optB86b-vdW run on Al2ZnGeO6 (No. 146), on the lattice of Sc2ZnGeO6 finished: calculated smallest direct gap = 2.474 eV
PBEsol run on double perovskite LiLa2NbO6, +1.5% shear strain between [001] and [010] finished: lowest optical phonon at the zone centre (negative if imaginary) = 68.66 cm⁻¹
PET-OMat-S (machine-learned potential) run on In2Al3As3Bi2 (No. 160) finished: lowest optical phonon at the zone centre (negative if imaginary) = 19.44 cm⁻¹
r2SCAN run on Ta4SiC (No. 10) finished: volume = 15.9 Å³/atom
HISS run on TaAu (Cmme) finished: density of states within about 0.2 eV of the Fermi level = 0.542 states/eV per atom, mean Fermi velocity = 6.256 10⁵ m/s
PBEsol run on Rb3SbTe3 (R3m) finished: elastic Debye temperature = 120.4 K
r2SCAN run on Ba2AlTaO6 (No. 225), +1% uniaxial strain along [001] finished: density = 7.550 g/cm³, mean distance to the nearest neighbour = 2.146 Å, shortest distance from Ta to its first shell of neighbours = 2.012 Å, longest distance from Ta to its first shell of neighbours = 2.020 Å, mean transverse strain = -0.318 %
r2SCAN run on Ag2CdSiSe3Te (No. 8), +3% biaxial strain in the (100) plane finished: energy relative to the unstrained cell = 10.81 meV/atom, mean in-plane stress, positive in tension = 2.162 GPa
SevenNet-l3i5+D3(BJ) (machine-learned potential) run on ZnSe (No. 160) finished: volume = 22.8 Å³/atom; vs experiment: ZnSe (F-43m): volume = 22.55 Å³/atom (diffraction)
PBEsol run on Mo2Ru4AgAl (No. 166), -3.6% uniaxial strain along [0001] finished: volume = 14.0 Å³/atom
r2SCAN run on ordered Sn0.5Ge0.5O2 (No. 119), at 10 GPa finished: lattice constant a = 3.810 Å, lattice constant c = 9.472 Å, density = 6.168 g/cm³, mean distance to the nearest neighbour = 1.893 Å, shortest distance from O to its first shell of neighbours = 1.843 Å, longest distance from O to its first shell of neighbours = 2.076 Å
PBEsol run on Ti2BTe (No. 166) finished: density of states within about 0.2 eV of the Fermi level = 0.651 states/eV per atom, mean Fermi velocity = 3.347 10⁵ m/s, shear modulus (Hill average) = 79.01 GPa, Young's modulus (Hill average) = 196.9 GPa, elastic constant C11 = 223.5 GPa, elastic constant C12 = 78.17 GPa
rev-vdW-DF2 run on Ni7Ag (No. 225) finished: net magnetic moment = 0.48 μB/atom
HSE06 run on Mg2PbSiSb4 (I-4), +1.6% biaxial strain in the (001) plane finished: volume = 33.4 Å³/atom
SevenNet-0 (machine-learned potential) run on CuCd2InS4 (No. 121) finished: lowest optical phonon at the zone centre (negative if imaginary) = 56.85 cm⁻¹
r2SCAN run on ordered Cd0.75Zn0.25O (No. 215), +0.5% biaxial strain in the (110) plane finished: energy relative to the unstrained cell = 0.304 meV/atom, mean in-plane stress, positive in tension = 0.653 GPa
HSE12s+SOC run on NaLa2TaO6 (P21/c) finished: calculated band gap = 6.02 eV
LDA run on SrCu2 (No. 227) finished: volume = 17.7 Å³/atom
HISS run on D019 Fe3Ga, +1.6% uniaxial strain along [0001] (remark: doubtful; without LO-TO splitting) finished: highest zone-center phonon frequency = 280 cm-1
PBEsol run on anhydrite (CaSO4), +1.6% uniaxial strain along [100] finished: lowest optical phonon at the zone centre (negative if imaginary) = 58.26 cm⁻¹, mean lattice thermal conductivity at 300 K = 4.559 W/(m K), mean lattice thermal conductivity at 300 K with a single isotope of each element = 4.601 W/(m K); vs experiment: unstrained CaSO4 (anhydrite, Cmcm): thermal conductivity = 4.77 W/(m K) (298 K)
HSE06 run on NbRu2Pt (No. 123), +1.12% shear strain between [100] and [001] finished: calculated band gap = 0.00 eV
r2SCAN run on Ba2SrO3 (No. 71), +3% uniaxial strain along [010], other dimensions held (remark: without LO-TO splitting) finished: highest zone-center phonon frequency = 331 cm-1
r2SCAN run on Cs2MgSnTe4 (No. 121) finished: lattice constant a = 9.277 Å, lattice constant c = 7.491 Å, density = 4.736 g/cm³, mean distance to the nearest neighbour = 3.032 Å
PET-OMat-S+D3(BJ) (machine-learned potential) run on Ga3Al3TeSe2S3 (No. 157), +2% biaxial strain in the (0001) plane, other dimensions held (remark: without LO-TO splitting) finished: highest zone-center phonon frequency = 404 cm-1